DFT results

tetragonal barium titanate
functional: PET-OMat-S (machine-learned potential)
mean atomic volume: 13.5 Å3/atom
observed: volume = 12.81 Å³/atom (298 K, diffraction)

titanium aluminide (TiAl) in P-6m2, no. 187, (11-20) plane strained biaxially by -0.8%
functional: r2SCAN meta-GGA
frequency of the lowest Γ-point optical mode (negative values denote imaginary frequencies): 182.8 1/cm